formula, symmetry, system, method, remark, result, experiment
Al2 Ga5 Zn4(001), "C2/m, #12", slab thickness = 12.1 Å, DFT-LDA, -, density of states within about 0.2 eV of the Fermi level 0.369 states/eV per atom, -
caesium ozonide (CsO₃), "P2₁/c, #14", -, DFT-LDA, doubtful: it includes the strain energy of another functional's geometry, formation energy -0.90 eV per atom, -
Ba3O2, I41md, -, hybrid DFT (HSE06), doubtful: the gap is so narrow that the bands may be crossed or inverted, computed band gap 0.06 eV, -
ditantalum silicide (Ta₂Si), "I4/mcm, #140", "Pb on the Si site, 1 of 8 replaced", HSE12, -, density of states within about 0.4 eV of the Fermi level 0.397 states/eV per atom, -
LaSnO, P4/nmm, "(100) surface, 6.1 Å film", DFT-LDA, doubtful: it includes the strain energy of another functional's geometry, surface energy 0.76 J/m², -
CrIr2Rh, I-4m2, "(100) surface, 7.5 Å film", DFT (PBEsol), -, density of states within about 0.2 eV of the Fermi level 1.154 states/eV per atom; spin polarisation near the Fermi level 23.42 %; largest spin moment on one atom 2.332 μB, -
A15 Nb3Pt, Pm-3n, "Ru substituting for Pt, 12.5% Ru", hybrid DFT (HSE06), -, density of states within about 0.4 eV of the Fermi level 0.788 states/eV per atom, -
Al1 In1 P1 Sb1, "P3m1, #156", -, optB88-vdW, -, density of states within about 0.4 eV of the Fermi level 0.114 states/eV per atom, -
sinoite (disilicon dinitride oxide), -, "Nb on the Si site, 1 of 16 replaced", r2SCAN+rVV10, "doubtful: differences from other cells or methods may come from unequal k-meshes, smearings or other settings", largest spin moment on one atom 0.478 μB, -
Ge2 La2 O1 Y2, "I4/mmm, #139", -, DFT (PBEsol), -, bulk modulus 81 GPa, -
Ag3 Al2 Cu1(110), "P4mm, #99", slab thickness = 4.3 Å, hybrid DFT (HSE06), doubtful, density of states within about 0.2 eV of the Fermi level 0.336 states/eV per atom, -
PdPtGe, I-4m2, -, DFT (r2SCAN), -, formation energy -0.46 eV per atom, -
NiZnAl4, I41/amd, "(110) surface, 8.2 Å film", hybrid DFT (HSE06), doubtful: it includes the strain energy of another functional's geometry, surface energy 1.38 J/m², -
Pd1 Pt1 Ti1, "Pnma, #62", -, DFT (r2SCAN), -, density of states within about 0.4 eV of the Fermi level 0.594 states/eV per atom, -
Ge3 Pt5 Si2 Ti5, "Imm2, #44", "neutral Pt vacancy defect (site 2 of 3), 30-atom supercell, elemental reference states", rSCAN, doubtful: it includes the strain energy of another functional's geometry, formation energy 3.49 eV, -
Co2 Si2 W1, "Fmmm, #69", -, hybrid DFT (HSE06), -, computed band gap 0.00 eV, -
Fe7Ir, I4/mmm, "(100) surface, 8.0 Å film", MACE-MPA-0 (machine-learned potential), -, surface energy 2.26 J/m², -
Co1 Ir1 Ni1 Rh1(112̄0), "R3m, #160", slab thickness = 6.6 Å, DFT (PBEsol), -, mean distance to the nearest neighbour 2.433 Å; distance between the film's outermost nuclei 5.136 Å; shortest distance between two atoms 2.334 Å, -
Ce1 Cu2 Mg1(101̄0), "P6₃/mmc, #194", slab thickness = 3.9 Å, DFT (PBEsol), -, work function 2.83 eV, -
Al6 Ni1, "R3̄, #148", -, DFT (r2SCAN), -, lattice constant a 7.292 Å; lattice constant c 6.715 Å, -
Cs3 Ho1 Se6 Y2, "C2/m, #12", -, DFT (PBEsol), -, formation energy -1.74 eV per atom, -
Cu2 Ge1 S2 Se2 Zn1(110), "Pmn2₁, #31", slab thickness = 10.0 Å, HSE12s, -, computed smallest direct gap 2.287 eV, "Cu2 Ge1 S2 Se2 Zn1 (alloy, I-4): band gap = 1.69 eV (film, external quantum efficiency edge)"
Cl6 K3 Y1, "R3̄, #148", "I on the Cl site, 1 of 18 replaced", hybrid DFT (HSE06), -, substitution energy 1.02 eV, -
Cs1 Cu1 K4 O2 Se1, "P4/mmm, #123", "F on the O site, 1 of 8 replaced", DFT (PBEsol), "doubtful: the moment doesn't fit the electron count, so bands are partly filled on this k-mesh", net spin moment of the cell 0.750 μB; largest spin moment on one atom 0.050 μB, -
CsRbTeSe, P3m1, "neutral Te interstitial, 36-atom cell, from the pure elements", MS1, doubtful: it includes the strain energy of another functional's geometry, formation energy 1.19 eV, -
ordered WS₁.₅Se₀.₅, "P2/m, #10", -, rev-vdW-DF2, -, shear modulus (Hill average) 41.29 GPa; Young's modulus (Hill average) 99.73 GPa; Poisson's ratio (Hill average) 0.208, -
silicon(II) sulfide (SiS), "Cmc2₁, #36", "2D sheet, 2-layer slab", DFT-LDA, -, electron affinity 4.98 eV, -
Co3 In2 O8(110), "C2/m, #12", slab thickness = 9.9 Å, DFT (PBEsol), -, surface energy 1.36 J/m², -
La1 Rb1 Se2(112̄0), "R3̄m, #166", slab thickness = 13.2 Å, optB88-vdW, doubtful: it includes the strain energy of another functional's geometry, surface energy 0.70 J/m², -
Nb1 Ru3 Si2, "P4/mmm, #123", -, DFT (r2SCAN), doubtful, density of states within about 0.4 eV of the Fermi level 0.500 states/eV per atom, -
Cu3AgHg2Sn2Te8, C2, -, WC, -, computed band gap 0.00 eV, -
Au3 C6 K1 Na2, "C2/m, #12", -, DFT (r2SCAN), -, formation energy 0.16 eV per atom, -